Computed values

[DFT (PBE)] HfTiC2 (R-3m), (10-10) surface, 4.6 Å film: work function = 3.64 eV
[r2SCAN meta-GGA] orthorhombic Sn₄Pt (001) surface (Ccce, no. 68), 12.8 Å film: work function = 4.37 eV; vs measured: Sn4Pt (orthorhombic Sn4Pt, Ccce): work function 4.7 eV (film, (010) face, photoemission secondary electron cut-off)
[DFT (PBE)] FeSi-type RuSi (001) surface, 21.3 Å film: work function = 4.66 eV
[DFT (PBE)] Au3CuSn4 (C2/m), (100) surface, 16.1 Å film: work function = 4.50 eV
[DFT (PBE)] BaSn (Cmcm), (001) surface, 18.9 Å film: work function = 2.88 eV
[DFT (PBEsol)] tetragonal InNi₂Zr₂ (100) surface (P4/mbm, no. 127), 10.7 Å film: work function = 3.72 eV
[r2SCAN meta-GGA] tetragonal CsO₂ (001) surface, 17.9 Å film: work function = 4.36 eV
[r2SCAN+rVV10] Ru, (0001) film, about 11 Å thick: work function = 5.01 eV
[r2SCAN+D4] AlSb (R-3m), sheet, 2 layers: work function = 4.23 eV; vs measured: AlSb (zincblende, F-43m): work function 4.86 eV
[DFT (PBE)] orthorhombic TiSi (010) surface (Cmmm, no. 65), 10.5 Å film: work function = 3.65 eV
[DFT (PBEsol)] L12 TiNi3 (Pm-3m), (111) surface, 6.2 Å film: work function = 4.93 eV
[DFT (PBE)] monoclinic NbHfSe₄ (P2/m, no. 10), nanosheet, 3 layers: work function = 5.04 eV
[r2SCAN meta-GGA] NbCrC₂, (11-20) surface slab, about 7 Å thick (on the ordered crystal's own axes), with Hf for the outermost Cr (remark: doubtful): work function = 3.56 eV
[vdW-DF-cx] 2H-TaS₂, nanosheet, 4 layers: work function = 6.02 eV; vs measured: TaS2 (P63/mmc): work function 5.6 eV
[DFT-LDA] VMn (Pm-3m), (110) surface, 8.0 Å film (remark: doubtful): work function = 5.05 eV
[revPBE] B2 AgLi (110) surface, 11.2 Å film: work function = 3.41 eV
[DFT (PBEsol)] tetragonal TaTe₄ (100) surface (P4/mcc, no. 124), 6.6 Å film: work function = 4.59 eV
[DFT (PBEsol)] rock-salt SnSb (110) surface, 17.2 Å film: work function = 4.44 eV
[DFT (PBEsol)] CsSeO4 (I41/amd), (001) surface, 14.6 Å film: work function = 7.38 eV
[DFT-LDA] α-MoSi₂ (001) surface, 7.8 Å film: work function = 4.51 eV; vs measured: MoSi2 (I4/mmm): work function 4.5 eV
[DFT (PBE)] monoclinic Ti₂SiGe (010) surface (C2/m, no. 12), 7.3 Å film: work function = 4.10 eV
[PW91] cubic Au (111) surface (Fm-3m, no. 225), 7.1 Å film: work function = 5.19 eV; vs measured: work function 5.31 eV ((111) face)
[DFT-LDA] TiCoNi2Si2 (Pmc21), (010) surface, 13.7 Å film: work function = 4.31 eV
[DFT (PBEsol)] tetragonal TiHfN₂ (110) surface (P4/mmm, no. 123), 6.6 Å film: work function = 2.53 eV
[DFT (PBEsol)] orthorhombic WTa (010) surface (Cmm2, no. 35), 9.2 Å film: work function = 4.89 eV
[DFT (PBEsol)] orthorhombic TiHfN (010) surface (Pmn2₁, no. 31), 10.3 Å film: work function = 3.71 eV
[DFT (PBE)] CuNi, (101) surface slab, about 8 Å thick ({111} on the underlying cubic axes), with Ag for the outermost Cu: work function = 4.60 eV
[DFT (PBEsol)] monoclinic MoWSi₄ (100) surface (C2/m, no. 12), 3.9 Å film: work function = 4.45 eV
[DFT (PBEsol)] rock-salt SnSe (Fm-3m), (110) surface, 10.6 Å film: work function = 4.09 eV; vs measured: SnSe (Pnma): work function 3.9 eV
[WC] D022 Ga₃Nb (100) surface, 5.7 Å film: work function = 4.29 eV
[DFT-LDA] PdBr2 (R-3m), sheet, 1 layer: work function = 5.66 eV
[DFT (PBEsol)] monoclinic Ti₅C₂N₃ (100) surface (C2/m, no. 12), 17.5 Å film: work function = 3.85 eV